Calculated properties

Formula, Symmetry, Case, Method, Remark, Cell volume per atom [A^3/atom], measured
Mn2Rh3Ge, No. 164, at p = 6 GPa, DFT (PBEsol), -, 13.1, -
CoNiSi2, No. 11, -, hybrid DFT (HSE06), -, 11.1, -
MnRh2SO8, P2/m, -, DFT (PBEsol), doubtful, 9.3, -
BaPbCoGe2, No. 107, -, vdW-DF2, -, 25.8, -
T-YNbO4, -, -, DFT (PBEsol), -, 12.1, YNbO4 (C2/c): volume 12.22 Å³/atom (diffraction)
CsReF6, No. 166, -, DFT (r2SCAN), -, 18.4, CsReF6 (R-3): volume 18.11 Å³/atom (diffraction)
Nb6NiGa, No. 200, -, SevenNet-0 (machine-learned potential), -, 17.0, -
ordered Sn0.1Ge0.1Si0.8, No. 44, -, DFT (r2SCAN), -, 21.6, -
Ba2Ag4InPb3, No. 115, -, vdW-DF-cx, -, 27.2, -
Fe3Cu3C2, No. 155, -, PET-OMat-S (machine-learned potential), -, 10.4, -
SO2, No. 41, -1% [010] uniaxial strain, r2SCAN+D3(BJ), -, 16.8, "unstrained SO2 (Aea2): volume 18.45 Å³/atom (143 K, diffraction)"
Ru2Ge3, R-3c, -, DFT (PBEsol), -, 16.7, Ru2Ge3 (Pbcn): volume 15.11 Å³/atom (diffraction)
TiCu2, No. 63, -, DFT (PBEsol), -, 12.8, -
As2O5, No. 194, -, rev-vdW-DF2, -, 16.3, As2O5 (P212121): volume 12.07 Å³/atom (diffraction)
Zr2S, P63/mmc, -, r2SCAN-L, -, 20.4, -
NbCoNiAl, No. 216, -1.5% isotropic strain within the (001) plane, SevenNet-l3i5 (machine-learned potential), -, 13.3, -
NbMoSn2S8, No. 12, -, MACE-MPA-0 (machine-learned potential), -, 22.4, -
Fe3Co6Ni2Pd4, No. 8, "ordering with Cm symmetry, 67% of pairs unlike", EAM (force field), -, 12.4, -
SrIrNi, No. 74, +1.6% [100] uniaxial strain, DFT (PBEsol), -, 17.4, -
Ta2GaC MAX phase, -, -, DFT (PBEsol), -, 14.0, -
La12AlSn3, P4/mmm, -, BEEF-vdW, -, 32.3, -
MAX-phase Nb2GaC, -, +2.4% [11-20] uniaxial strain, hybrid DFT (HSE06), -, 14.4, -
Pt4GeTe5, No. 166, -, PET-OMat-S (machine-learned potential), -, 22.5, -
Al5CuSe6S2, No. 160, -, DFT (r2SCAN), -, 20.0, -